Benchmark for Ba2SmInTe5 (Cmc21)

### Volume
| source | value | notes |
|---|---|---|
| measured | 35.76 Å³/atom | 153 K, diffraction |
| HSE06+D3 | 34.53 Å³/atom | calculated |
| MS2 | 36.61 Å³/atom | calculated |
| B3LYP | 39.98 Å³/atom | calculated |
| PBEsol | 35.27 Å³/atom | calculated |
| PBE0 | 37.3 Å³/atom | calculated |
| r2SCAN | 37.59 Å³/atom | calculated |
| optB86b-vdW | 36.18 Å³/atom | calculated |
| vdW-DF-cx | 35.5 Å³/atom | calculated |
| optB88-vdW | 36.98 Å³/atom | calculated |
| LDA | 34.08 Å³/atom | calculated |
| PBE | 37.73 Å³/atom | calculated |
| HSE06 | 37.33 Å³/atom | calculated |
| SCAN | 37.33 Å³/atom | calculated |
| vdW-DF3-opt2 | 36.05 Å³/atom | calculated |